First-principles data

1. WHfVO6 [P312]: rMS-RPBEl (remark: not the ground state) net magnetization 0.3 μB/atom
2. Heusler HfNi₂Ga, at the lattice parameters of TiNi₂Ga: MS-B86bl net magnetization 0.0 μB/atom
3. Ni5Cd [P4/mmm]: DFT-LDA net magnetization 0.4 μB/atom
4. C15 LaCo₂: r2SCAN meta-GGA net magnetization 0.5 μB/atom
5. EuMgZnAl [F4̄3m], at 1.5 GPa: LDA+U net magnetization 1.8 μB/atom
6. Fr₂MoAuI₆ [Fm3̄m]: mBJ net magnetization 0.3 μB/atom
7. inverse Heusler Mn₂FeGa [F4̄3m], ε_biax = -3% in the (001) plane: revTPSS net magnetization 1.5 μB/atom [expt.: unstrained Mn2FeGa (tetragonal Heusler (D0_22-type), I4/mmm): saturation moment per atom = 0.1775 μB (5 K, magnetometry)]
8. Cr₃WSb₈ [P422]: HSE06 hybrid DFT net magnetization 0.9 μB/atom
9. Cs2FeGeTe4 [I-42m]: DFT (PBEsol) net magnetization 0.5 μB/atom
10. ZrRuNiMg [F4̄3m], at the lattice parameters of ZrRuNiIn: optB88-vdW net magnetization 0.0 μB/atom
11. FrOsF6 [R-3m], -1% biaxial strain in the (10-10) plane: DFT (PBEsol) net magnetization 0.4 μB/atom
12. Ta₂WVS₈ [Pmm2]: r2SCAN+rVV10 net magnetization 0.2 μB/atom
13. GdSnO [P4/nmm]: HSE06 hybrid DFT net magnetization 2.3 μB/atom
14. Sc₃FeRh₂ [P4/mmm]: PBEsol+SOC net magnetization 0.0 μB/atom
15. L10 NiPt [P4/mmm]: DFT-LDA net magnetization 0.0 μB/atom [expt.: Ni0.5Pt0.5 (alloy, Fm-3m): saturation moment per atom = 0.22 μB (average moment per atom)]
16. MnFe3 [Pm-3m]: WC net magnetization 2.7 μB/atom
17. HfFe₄Pd [F4̄3m], under +4.5% shear between [110] and [001]: r2SCAN+rVV10 net magnetization 1.6 μB/atom
18. Mn3FeAu2C2 [Pm]: DFT-LDA net magnetization 1.1 μB/atom
19. BaVNiP₂ [I4̄m2], ε_biax = +1.6% in the (110) plane: DFT (PBEsol) net magnetization 0.2 μB/atom
20. MnCr₂Se₄ [P1̄], ε_biax = -3% in the (001) plane: HSE06 hybrid DFT net magnetization 0.0 μB/atom
21. Fr2CuF5 [P4/mmm]: optB86b-vdW net magnetization 0.1 μB/atom
22. Eu₂PdCuP₂ [P6̄m2]: HSE06 hybrid DFT net magnetization 2.3 μB/atom
23. γ′-tetranickel nitride, ε_biax = -2.4% in the (001) plane: DFT-LDA net magnetization 0.2 μB/atom
24. Sn2CuO2Cl2 [C2/m]: HISS net magnetization 0.1 μB/atom
25. CrSnO2 [P63/mmc], +1.5% biaxial strain in the (11-20) plane, other dimensions held: DFT-LDA net magnetization 0.7 μB/atom
26. VPd₃Au₂ [Cmmm], at the lattice parameters of TiPd₃Au₂: HSE06 hybrid DFT (remark: doubtful: the cell isn't fully relaxed) net magnetization 0.4 μB/atom
27. Co₃N (tricobalt nitride) [P6̄m2]: DFT (PBEsol) net magnetization 0.9 μB/atom
28. CaFe₂Si₂ [I4/mmm], +2% uniaxial strain parallel to [100]: TPSS net magnetization 0.6 μB/atom
29. Fe₂Co₃Mn [P4mm]: BLYP net magnetization 1.9 μB/atom
30. CrAu₄ [C2/m]: MS-PBEl net magnetization 0.0 μB/atom
31. Cu2Sb-type MnAlGe [P4/nmm], at 5 GPa: r2SCAN meta-GGA net magnetization 0.8 μB/atom [expt.: MnAlGe (P4/nmm): net moment = 0.567 μB/atom (extrapolated to 0 K, by magnetisation measurements, on a single crystal)]
32. RbFeSe₂ [I4̄m2]: HISS (remark: not the ground state; doubtful: the cell isn't fully relaxed) net magnetization 1.2 μB/atom